BaZnSb2 (barium zinc antimonide) in P4/nmm, tetragonal, +1.6% (001) biaxial strain
functional: PET-OMAD-S (machine-learned potential)
strain energy: 3.187 meV atom⁻¹
average in-plane stress (σxx + σyy)/2 (tensile > 0): 1.142 GPa

Ga4NAs3 in Cm, monoclinic, strained +1.5% in shear between [010] and [100]
functional: r²SCAN
average nearest-neighbor distance: 2.206 angstrom
minimum first-shell distance around N: 1.969 angstrom
first-shell N bond distance (max.): 2.191 angstrom

Co3NiGe4 (cobalt nickel germanide) in C2/m, monoclinic
functional: r²SCAN
Debye temperature from elastic wave velocities: 456.6 K

Cu-Ag-In compound Cu3Ag3In2 in R-3m, rhombohedral
functional: r²SCAN
lattice parameter a: 5.729 angstrom
length of lattice vector c: 13.72 angstrom
calculated density: 9.503 g/cm3
average nearest-neighbor distance: 2.822 angstrom
minimum first-shell distance around Cu: 2.822 angstrom
first-shell Cu bond distance (max.): 2.864 angstrom

KMnVF6 (potassium manganese vanadium fluoride) in P312, trigonal, -3% (0001) biaxial strain, out-of-plane dimension fixed
functional: r²SCAN
largest local spin magnetic moment μ_spin: 4.593 μ_B
strain energy: 13.75 meV atom⁻¹
average in-plane stress (σxx + σyy)/2 (tensile > 0): -4.211 GPa

Mo-Ag compound MoAg in Pm-3m, cubic
functional: WC
remark: doubtful: it includes the strain energy of another functional's geometry
energy difference ΔE with respect to the Pmma phase: 460.5 meV atom⁻¹

zirconium digermanide (ZrGe2) in P6222, hexagonal
functional: GGA-PBEsol
mean atomic volume: 17.7 Å³/atom
experimental value: ZrGe2 (Cmcm): volume 17.78 Å³/atom (diffraction)

MnPt7 in R-3m
functional: GGA-PBEsol
net spin moment: 0.00 Bohr magnetons per atom

germanium selenide (GeSe) in P63/mmc, hexagonal, +2.4% (10-10) biaxial strain
functional: SCAN
density of electronic states g(E) within roughly 0.2 eV on either side of the Fermi level: 0.174 states/eV per atom
average electron speed at the Fermi level: 4.528 10⁵ m/s

NTe in P-6m2, hexagonal
functional: rev-vdW-DF2
ΔHf: 1.30 eV per atom

CaY2Au2AgIn3 in Imm2, orthorhombic
functional: r2SCAN+rVV10+SOC
remark: doubtful: it includes the strain energy of another functional's geometry
ΔHf: -0.75 eV per atom

Pd2CuIn in P4/mmm
functional: GGA-PBEsol
ΔHf: -0.41 eV per atom

In2F3 (indium fluoride) in C2/m, monoclinic, -0.75% (001) biaxial strain
functional: HSE
calculated Eg (direct): 2.826 eV
strain energy: 0.555 meV atom⁻¹
average in-plane stress (σxx + σyy)/2 (tensile > 0): -0.459 GPa

LaCu3Al2 in P6/mmm
functional: r²SCAN
ΔHf: -0.32 eV per atom

In2SiO5 in Pnma
functional: HSE
calculated Eg (direct): 4.021 eV

silicon (Si) in C2/m, monoclinic
functional: GW (G0W0 from PBE)
calculated energy gap: 0.75 eV
experimental value: Si (Fd-3m): band gap 1.11 eV (300 K)